Computed values

## CsBiN (C2/m)
HSE06 results
calculated band-gap energy: 0.00 eV

## Co2Pd6Ni (Fmmm), (100) slab, film thickness 5.7 Å
PBEsol results
calculated band-gap energy: 0.00 eV

## Ta5Mo (P4/mmm), (110) slab, film thickness 4.6 Å
HISS results
calculated band-gap energy: 0.00 eV

## Sc2RuBi (P4/mmm), (110) surface, 6.9 Å film
HSE06 results
calculated band-gap energy: 0.00 eV

## Ba5Sr4 (I4/mmm), (100) slab, film thickness 21.5 Å
PBEsol results
calculated band-gap energy: 0.00 eV

## Cs2AgBiI2Br4 (I4/mmm)
HSE06@PBE results
calculated band-gap energy: 1.73 eV
experimental value: Cs2AgBiI2Br4 (alloy, Fm-3m): band gap 2.2 eV (film, optical absorption)

## YWN3 (Ama2), (100) surface, 3.7 Å film
HSEsol results
calculated band-gap energy: 2.34 eV

## BeHfSi (P63/mmc), (11-20) surface, 7.4 Å film
LDA results
calculated band-gap energy: 0.00 eV

## SrMg3SnN4 (Cm)
HSE06 results
calculated band-gap energy: 2.04 eV

## Ta2Nb2Ru (I4/mmm), (101) surface, 9.4 Å film
r2SCAN+SOC results
calculated band-gap energy: 0.00 eV

## ordered Mg0.5Zn0.5Sc (P4mm)
HSEsol results
calculated band-gap energy: 0.00 eV

## Ir2SbAsTe2 (P2_1)
r2SCAN results
calculated band-gap energy: 0.79 eV

## Hf5Fe4Al (P4/mmm), (110) slab, film thickness 8.8 Å
PBEsol results
calculated band-gap energy: 0.00 eV

## AuCu2InSn4 (P-3m1), (10-10) slab, film thickness 11.3 Å
r2SCAN+SOC results
calculated band-gap energy: 0.00 eV

## ZnSb2 (P4_32_12), (001) slab, film thickness 10.5 Å
PBEsol results
calculated band-gap energy: 0.70 eV

## CoNi5 (P4/mmm), (110) slab, film thickness 5.2 Å
HSE06 results
calculated band-gap energy: 0.00 eV